First-principles data

| formula | symmetry | case | functional | remark | result | experimental value |
|---|---|---|---|---|---|---|
| PbTl | R-3m, no. 166 | - | PET-OMat-S (machine-learned potential) | - | shear modulus (Hill average) 14.04 GPa; Young's modulus (Hill average) 36.76 GPa; elastic constant C11 51.62 GPa; elastic constant C12 34.57 GPa; elastic constant C13 10.72 GPa; elastic constant C33 74.12 GPa | - |
| Ba3SnTa2O9 | P-3m1 | - | MACE-MPA-0 (machine-learned potential) | - | shear modulus (Hill average) 41.26 GPa; Young's modulus (Hill average) 109.7 GPa; elastic constant C11 183.4 GPa; elastic constant C12 74.35 GPa; elastic constant C13 81.05 GPa; elastic constant C33 133.0 GPa | - |
| Bi2SbS3 | P3m1 | - | DFT (LDA) | - | shear modulus (Hill average) 26.26 GPa; Young's modulus (Hill average) 66.92 GPa; elastic constant C11 99.10 GPa; elastic constant C12 38.58 GPa; elastic constant C13 33.82 GPa; elastic constant C33 55.35 GPa | - |
| SnCd2GeAs4 | P1, no. 1 | - | PET-OMat-S (machine-learned potential) | - | shear modulus (Hill average) 18.95 GPa; Young's modulus (Hill average) 49.96 GPa; highest zone-centre vibration of the computed cell 238.2 cm⁻¹; energy relative to the I-4 order 43.69 meV/atom; Poisson's ratio (Hill average) 0.318; longitudinal speed of sound in a polycrystal 3.678 km/s | - |
| Sn2TaBa3O9 | P4/mmm, no. 123 | - | MACE-MPA-0 (machine-learned potential) | - | shear modulus (Hill average) 81.23 GPa; Young's modulus (Hill average) 195.7 GPa; elastic constant C11 228.4 GPa; elastic constant C12 64.20 GPa; elastic constant C13 55.30 GPa; elastic constant C33 191.1 GPa | - |
| CrSbO4 | Cmcm, no. 63 | - | PET-OMat-S+D3(BJ) (machine-learned potential) | not the ground state | shear modulus (Hill average) 38.39 GPa; Young's modulus (Hill average) 99.89 GPa; Poisson's ratio (Hill average) 0.301; longitudinal speed of sound in a polycrystal 5.061 km/s; transverse speed of sound in a polycrystal 2.700 km/s; elastic Debye temperature 387.0 K | - |
| Hf2ZrBa3O9 | P4/mmm, no. 123 | - | SevenNet-l3i5 (machine-learned potential) | - | shear modulus (Hill average) 94.76 GPa; Young's modulus (Hill average) 236.1 GPa; Poisson's ratio (Hill average) 0.246; longitudinal speed of sound in a polycrystal 6.165 km/s; transverse speed of sound in a polycrystal 3.580 km/s; elastic Debye temperature 479.2 K | - |
| LiBiO3 | R-3 | - | SevenNet-0 (machine-learned potential) | - | shear modulus (Hill average) 15.24 GPa; Young's modulus (Hill average) 42.20 GPa; elastic constant C11 142.4 GPa; elastic constant C12 63.49 GPa; elastic constant C13 19.89 GPa; elastic constant C33 89.03 GPa | - |
| low quartz (SiO2) | - | - | Tersoff (force field) | - | shear modulus (Hill average) 33.51 GPa; Young's modulus (Hill average) 87.04 GPa; energy relative to the C2221 structure -25.22 meV/atom | shear modulus = 45 GPa (quartz), Young's modulus = 75.8 GPa (quartz, single crystal, whisker, 2-10 micron) |
| V2HfO6 | C222, no. 21 | - | PET-OMat-S (machine-learned potential) | - | shear modulus (Hill average) 10.09 GPa; Young's modulus (Hill average) 23.46 GPa | - |
| ZnMgO2 | R-3m, no. 166 | - | PET-MAD-S 1.6 (machine-learned potential) | - | shear modulus (Hill average) 90.80 GPa; Young's modulus (Hill average) 231.2 GPa; energy relative to the Pmm2 structure -24.67 meV/atom | - |
| rock salt MgS | - | - | DFT-PBEsol | - | shear modulus (Hill average) 54.91 GPa; Young's modulus (Hill average) 133.6 GPa; elastic constant C11 153.0 GPa; elastic constant C12 41.11 GPa; elastic constant C44 54.22 GPa | - |
| Ga6Se5S | Cm, no. 8 | - | PET-OMat-S+D3(BJ) (machine-learned potential) | - | shear modulus (Hill average) 18.66 GPa; Young's modulus (Hill average) 46.66 GPa; Poisson's ratio (Hill average) 0.250 | - |
| zinc blende SnGe | - | - | DFT-PBE | - | shear modulus (Hill average) 29.32 GPa; Young's modulus (Hill average) 72.63 GPa; elastic constant C11 74.53 GPa; elastic constant C12 32.16 GPa; elastic constant C44 36.46 GPa | - |
| VTa2N3 | P-6, no. 174 | - | MACE-MPA-0 (machine-learned potential) | - | shear modulus (Hill average) 68.12 GPa; Young's modulus (Hill average) 186.9 GPa; elastic constant C11 329.4 GPa; elastic constant C12 247.7 GPa; elastic constant C13 149.8 GPa; elastic constant C33 437.2 GPa | - |
| AlIn2As3 | P3m1, no. 156 | - | DFT-PBEsol | - | shear modulus (Hill average) 30.14 GPa; Young's modulus (Hill average) 77.59 GPa; elastic constant C11 106.8 GPa; elastic constant C12 40.74 GPa; elastic constant C13 34.13 GPa | - |
| Fe3CoPt4Mn4 | Pmm2 | - | PET-OMat-S (machine-learned potential) | - | shear modulus (Hill average) 86.64 GPa; Young's modulus (Hill average) 218.8 GPa; Poisson's ratio (Hill average) 0.263; longitudinal speed of sound in a polycrystal 4.597 km/s; transverse speed of sound in a polycrystal 2.608 km/s; elastic Debye temperature 364.2 K | - |
| zinc blende ZnSe | F-43m, no. 216 | - | RPBE | - | shear modulus (Hill average) 26.64 GPa; Young's modulus (Hill average) 69.57 GPa; elastic constant C44 37.64 GPa | shear modulus = 29 GPa (polycrystal, 298 K), Young's modulus = 69.6 GPa, C44 = 39.84 GPa (cubic, single crystal, 300 K, ultrasonic) |
| rock-salt HgTe | Fm-3m | - | PET-OMAD-S (machine-learned potential) | - | shear modulus (Hill average) 16.33 GPa; Young's modulus (Hill average) 44.04 GPa; elastic constant C11 98.80 GPa; elastic constant C12 23.21 GPa; elastic constant C44 8.57 GPa; Poisson's ratio (Hill average) 0.348 | HgTe (F-43m): shear modulus = 14.7 GPa, Young's modulus = 39.4 GPa (290 K, Hill average from single-crystal stiffnesses), Poisson's ratio = 0.35 (290 K, Hill average from single-crystal stiffnesses) |
| zinc-blende InP | F-43m | - | DFT-PBEsol | - | shear modulus (Hill average) 32.27 GPa; Young's modulus (Hill average) 83.45 GPa; elastic constant C11 94.87 GPa; elastic constant C12 53.21 GPa; elastic constant C44 43.29 GPa | shear modulus = 34 GPa, Young's modulus = 86 GPa, C11 = 101.1 GPa (zincblende, 300 K), C12 = 57.6 GPa (single crystal, 298 K), C44 = 45.6 GPa (298 K) |
| PbGeSiN4 | Pm, no. 6 | - | MACE-MPA-0 (machine-learned potential) | - | shear modulus (Hill average) 33.13 GPa; Young's modulus (Hill average) 88.91 GPa; Poisson's ratio (Hill average) 0.342; longitudinal speed of sound in a polycrystal 4.706 km/s; transverse speed of sound in a polycrystal 2.307 km/s; elastic Debye temperature 321.0 K | - |
| Tl4Ni | Im-3m, no. 229 | P = 2 GPa | MACE-MPA-0 (machine-learned potential) | - | shear modulus (Hill average) 10.86 GPa; Young's modulus (Hill average) 30.20 GPa; elastic constant C11 92.28 GPa; elastic constant C12 22.72 GPa; elastic constant C44 3.62 GPa; Poisson's ratio (Hill average) 0.390 | - |
| InBNP | P3m1 | - | DFT-PBEsol | - | shear modulus (Hill average) 76.50 GPa; Young's modulus (Hill average) 193.3 GPa; elastic constant C11 250.6 GPa; elastic constant C12 71.25 GPa; elastic constant C13 55.79 GPa; elastic constant C33 370.3 GPa | - |
| TiHf4N5 | I4/mmm, no. 139 | - | PET-MAD-S 1.6 (machine-learned potential) | - | shear modulus (Hill average) 131.5 GPa; Young's modulus (Hill average) 331.3 GPa; elastic constant C11 402.3 GPa; elastic constant C12 206.3 GPa; elastic constant C13 96.52 GPa; elastic constant C33 469.2 GPa | - |